First-principles data

RS-DDH predicts that Cu substituting for Mn in Li2MnSiO4 in Pmn21 (1 in 4) (remark: doubtful) has a theoretical widest gap near the Fermi level of 3.353 eV.
HSE06 hybrid DFT predicts that Pb$_2$Mg$_2$S$_3$Se in Pm has a theoretical widest gap near the Fermi level of 1.302 eV and a theoretical gap between filled and empty levels of 1.302 eV.
r2SCAN meta-GGA predicts that a neutral O vacancy defect (3-fold site) in Zr$_2$BiNaO$_6$ in C2/m (30-atom supercell) has a theoretical widest gap near the Fermi level of 1.866 eV and a theoretical gap between filled and empty levels of 1.866 eV.
r2SCAN+D3(BJ) gives Si-site Pb in wurtzite SiC (6.25% Pb substitution) a theoretical widest gap near the Fermi level of 2.697 eV and a theoretical gap between filled and empty levels of 2.697 eV. When undoped SiC (2H, P63mc) is measured, the band gap is 3.3 eV (298 K, indirect, approximate).
HSE06 hybrid DFT gives a neutral S vacancy (3-fold site) in BaScAuS3 in Cmcm (36-atom cell) a theoretical widest gap near the Fermi level of 2.143 eV and a theoretical gap between filled and empty levels of 2.143 eV.
M08-SO gives S-site O in Ga$_2$S$_2$Te in I4$_1$md (on 1 of 16 sublattice sites) a theoretical widest gap near the Fermi level of 4.996 eV and a theoretical gap between filled and empty levels of 4.996 eV.
r2SCAN meta-GGA gives a neutral Cl self-interstitial in NiCa$_2$Te$_4$O$_{10}$Cl$_2$ in P$\bar{1}$ (38-atom supercell) (remark: doubtful) a theoretical widest gap near the Fermi level of 0.840 eV.
r2SCAN0 predicts that Sb-site As (site 2 of 5) in BeSb$_2$ in C2/c (on 1 of 32 sublattice sites) has a theoretical widest gap near the Fermi level of 1.399 eV and a theoretical gap between filled and empty levels of 1.399 eV.
DFT (PBEsol) predicts that Al-site Fe in chalcopyrite AlAgS$_2$ (25% Fe substitution) (remark: doubtful) has a theoretical widest gap near the Fermi level of 0.209 eV. In experiments on undoped AlAgS2 (I-42d), the band gap is 3.13 eV (single crystal, room-temperature gap).
HSE06 hybrid DFT gives Sb substituting for As (6-fold site) in SrCaZnAs2 in Cmc21 (1 in 12) a theoretical widest gap near the Fermi level of 1.316 eV and a theoretical gap between filled and empty levels of 1.316 eV.
HSE06 hybrid DFT predicts that a neutral Cd interstitial in La3CdAlS7 in P63 (24-atom cell) has a theoretical widest gap near the Fermi level of 1.564 eV and a theoretical gap between filled and empty levels of 1.202 eV.
HSE06 hybrid DFT gives a neutral O vacancy defect (site 1 of 3) in MgSO$_4$ in Pmn2$_1$ (24-atom supercell) a theoretical widest gap near the Fermi level of 7.150 eV and a theoretical gap between filled and empty levels of 7.150 eV.
DD-RSH-CAM gives HfZnN$_2$ in I$\bar{4}$2d a theoretical widest gap near the Fermi level of 3.748 eV and a theoretical gap between filled and empty levels of 3.748 eV.
HSE06 hybrid DFT gives Mo-site Au in MoZnO$_4$ in P2/c (on 1 of 4 sublattice sites) a theoretical widest gap near the Fermi level of 1.662 eV, a theoretical gap between filled and empty levels of 0.581 eV, a net spin moment of the cell of 1 μB and a largest spin moment on one atom of 0.370 μB. Experimentally, undoped MoZnO4 (wolframite, P2/c) has a band gap of 3.22 eV.
HSE06 hybrid DFT gives galena (PbS) in Fm-3m a theoretical widest gap near the Fermi level of 0.907 eV and a theoretical gap between filled and empty levels of 0.907 eV. In experiments on it, the band gap is 0.41 eV (direct).
HSE06 hybrid DFT predicts that GaInScN$_3$ in Cm has a theoretical widest gap near the Fermi level of 2.485 eV and a theoretical gap between filled and empty levels of 2.485 eV.
r2SCAN meta-GGA gives Ga-site Ge in GaNa$_3$F$_6$ in R$\bar{3}$ (on 1 of 4 sublattice sites) a theoretical widest gap near the Fermi level of 4.227 eV and a theoretical gap between filled and empty levels of 1.117 eV.
DFT (PBEsol) gives a neutral Ga vacancy defect (next to 4 P) in Al$_3$Ga$_3$P$_4$As$_2$ in Pm (24-atom supercell) a theoretical widest gap near the Fermi level of 1.136 eV and a theoretical gap between filled and empty levels of 0.000 eV.
optB88-vdW gives Bi substituting for Nb in InNbO4 in P2/c (1 in 4) a theoretical widest gap near the Fermi level of 2.164 eV and a theoretical gap between filled and empty levels of 2.164 eV.
r2SCAN+rVV10 predicts that a neutral As vacancy defect (site 2 of 5) in Al$_3$GaInAs$_5$ in Cm (30-atom supercell) (remark: doubtful) has a theoretical widest gap near the Fermi level of 0.722 eV.
DD-RSH-CAM gives a neutral Rb vacancy defect (site 1 of 3) in BiRb$_3$F$_6$ in R3 (30-atom supercell) (remark: doubtful) a theoretical widest gap near the Fermi level of 4.727 eV.
HSEsol gives a neutral Se vacancy defect (3-fold site) in a sheet of YHSe$_2$ (32-atom supercell) a theoretical widest gap near the Fermi level of 2.673 eV and a theoretical gap between filled and empty levels of 2.673 eV.
r2SCAN meta-GGA gives Si-site In in orthorhombic BeSiN$_2$ in Pna2$_1$ (on 1 of 8 sublattice sites) a theoretical widest gap near the Fermi level of 5.294 eV and a theoretical gap between filled and empty levels of 0.000 eV.
DD-r2SCANH predicts that NiCdC$_2$O$_6$ in R$\bar{3}$ has a theoretical widest gap near the Fermi level of 6.242 eV, a theoretical gap between filled and empty levels of 6.242 eV and a largest spin moment on one atom of 1.802 μB.
HSE06 hybrid DFT gives Cu-site Ga in wurtzite-stannite Cu$_2$MgSiS$_4$ (on 1 of 8 sublattice sites) a theoretical widest gap near the Fermi level of 2.364 eV and a theoretical gap between filled and empty levels of 2.364 eV. Measurements on undoped Cu2MgSiS4 (orthorhombic, Pmn21) find a band gap of 3.2 eV.
HSE06 hybrid DFT gives In-site Hg (site 1 of 3) in AlIn$_3$Cu$_4$Se$_8$ in P1 (on 1 of 6 sublattice sites) a theoretical widest gap near the Fermi level of 1.005 eV and a theoretical gap between filled and empty levels of 0.000 eV. When CuIn0.75Al0.25Se2 (alloy, I-42d) is measured, the band gap is 1.25 eV (film, long-wavelength edge of solar-cell quantum efficiency).
r2SCAN meta-GGA predicts that Ac-site Lu in IrAcH$_6$ in R$\bar{3}$m (on 1 of 4 sublattice sites) has a theoretical widest gap near the Fermi level of 3.432 eV and a theoretical gap between filled and empty levels of 3.432 eV.
DFT-LDA gives Al-site Cd (5-fold site) in Al$_2$SiO$_5$ in Pnnm (on 1 of 8 sublattice sites) a theoretical widest gap near the Fermi level of 3.926 eV and a theoretical gap between filled and empty levels of 0.082 eV. In experiments on undoped Al2SiO5 (andalusite, Pnnm), the band gap is 9.2 eV (300 K, normal-incidence specular reflectance).
r2SCAN meta-GGA predicts that K substituting for Ba (10-fold site) in BaS3 in P21212 (1 in 8) has a theoretical widest gap near the Fermi level of 1.178 eV and a theoretical gap between filled and empty levels of 0.000 eV. Experiment gives BaS3 (P-421m) a band gap of 2.51 eV (nanostructure, diffuse reflectance).
M06-HF gives a neutral O interstitial defect in MgBa$_2$F$_6$ in P$\bar{3}$m1 (27-atom supercell) a theoretical widest gap near the Fermi level of 15.95 eV and a theoretical gap between filled and empty levels of 15.95 eV.
DFT-LDA predicts that Au substituting for Cd in CdInPS in R3m (1 in 7) has a theoretical widest gap near the Fermi level of 0.417 eV and a theoretical gap between filled and empty levels of 0.000 eV.
r2SCANh gives Ba2WO5 in Pnma a theoretical widest gap near the Fermi level of 4.092 eV and a theoretical gap between filled and empty levels of 4.092 eV. In experiments on it, the band gap is 3.9 eV (powder, UV-vis diffuse reflectance).